First-principles data

PET-MAD-S 1.6 (machine-learned potential) run on Mo6SnS8 [R-3], -1.6% uniaxial strain along [0001] finished: atomic volume = 19 Å3/atom; vs lab value: unstrained Mo6SnS8 (R-3): volume = 18.43 Å³/atom (diffraction)
HSE06@PBE run on Tl2Ga2S3Se [Pm] finished: calculated smallest valence-to-conduction band gap at the same k-point = 1.776 eV
DFT-PBE run on GeCuPF [P4/mmm] finished: ΔHf = -0.5 eV per atom
revTPSS run on CdZn3SSe3 [R3m], -1% uniaxial strain along [1-100] finished: directionally averaged hole effective mass (harmonic mean) = 0.292 m_0
MACE-MPA-0 (machine-learned potential) run on BaPt5 [P6/mmm], -0.5% biaxial strain in the (0001) plane finished: strain-induced change in total energy = 0.677 meV per atom, mean in-plane stress σ∥ (positive = tensile) = -1.100 GPa
PET-OMat-S (machine-learned potential) run on TiSiC2 [P3m1], -1.5% biaxial strain in the (0001) plane finished: strain-induced change in total energy = 5.979 meV per atom, mean in-plane stress σ∥ (positive = tensile) = -5.405 GPa
DFT-PBEsol run on HfTi5N6 [P2/m] finished: atomic volume = 10 Å3/atom
GFN1-xTB (tight binding) run on Si5C3 [R3m], at 3 GPa (remark: doubtful: it relaxed to a cell whose proportions differ from the given one's by over 8%) finished: density of states within about 0.2 eV of the Fermi energy = 0.306 states/eV per atom
DFT-PBEsol run on K2ZrWO6 [P4/mmm], at 6 GPa finished: density of states within about 0.2 eV of the Fermi energy = 0.101 states/eV per atom
DFT-PBEsol run on WN [P63mc] finished: lowest Γ-point phonon frequency excluding acoustic modes (imaginary reported as negative) = 83.34 cm^-1
SevenNet-l3i5 (machine-learned potential) run on YScAlN3 [Imm2] finished: ΔHf = -1.4 eV per atom
HSE06@PBE run on BN [P-6m2] finished: calculated band gap = 5.7 eV; vs lab value: optical gap = 6.04 eV (deep-UV cryogenic micro-photoluminescence of the exciton)
DFT-PBEsol run on Zr3Al3C5 [P63/mmc], -3.6% biaxial strain in the (11-20) plane finished: (11-20) out-of-plane strain = 2.086 %
PET-OMat-S (machine-learned potential) run on ordered Ge1.5Si1.5N4 [R-3m] finished: bulk modulus B0 = 257 GPa
DFT-PBEsol run on PbZr3O4H6 [Fm-3m], at 12 GPa finished: a-axis lattice constant = 10.33 Å, ρ = 6.631 g cm⁻³, average nearest-neighbor distance = 2.048 Å, average of the 2 shortest interatomic distances from the H site = 1.992 Å
AM05 run on SrTiN2 [P4/nmm] finished: atomic volume = 14 Å3/atom